Ag2HgI4 (I-4): calculated and measured properties

Debye temperature. Calculations give 96 K with r2SCAN+rVV10. Experiment gives 82 K (from elastic constants, longitudinal and transverse sound velocities).

Lattice constant c. Calculations give 12.63 Å with DFT (PBEsol) and 12.91 Å with DFT (r2SCAN). Measurements give 12.64 Å (powder X-ray diffraction), 12.606 Å (298 K, powder neutron diffraction), 12.633 Å (diffraction) and 12.55 Å (powder).

Volume. Calculations give 40.05 Å³/atom with DFT (PBE), 37.2 Å³/atom with GFN1-xTB (tight binding), 36.31 Å³/atom with the RPA on the volume (on PBEsol's orbitals), 34.93 Å³/atom with HSE06+D3, 36.09 Å³/atom with revPBE+D3(BJ), 36.33 Å³/atom with r2SCAN+rVV10, 40.08 Å³/atom with PET-OMat-S (machine-learned potential), 36.04 Å³/atom with PET-OMat-S+D3(BJ) (machine-learned potential), 38.17 Å³/atom with DFT (r2SCAN), 36.81 Å³/atom with HSEsol, 37.04 Å³/atom with r2SCAN+D4 and 35.87 Å³/atom with DFT (PBEsol). Experiment gives 36.01 Å³/atom (diffraction).

Lattice constant a. Calculations give 6.306 Å with DFT (PBEsol) and 6.427 Å with DFT (r2SCAN). In the lab it is 6.33 Å (β), 6.29 Å (powder), 6.317 Å (diffraction) and 6.319 Å (298 K, powder neutron diffraction).

Density. Calculations give 6.111 g/cm³ with DFT (PBEsol), 5.95 g/cm³ with HSEsol, 5.47 g/cm³ with DFT (PBE), 6.27 g/cm³ with HSE06+D3, 6.03 g/cm³ with r2SCAN+rVV10, 5.74 g/cm³ with DFT (r2SCAN) and 5.92 g/cm³ with r2SCAN+D4. In the lab it is 6.1 g/cm³ (tetragonal).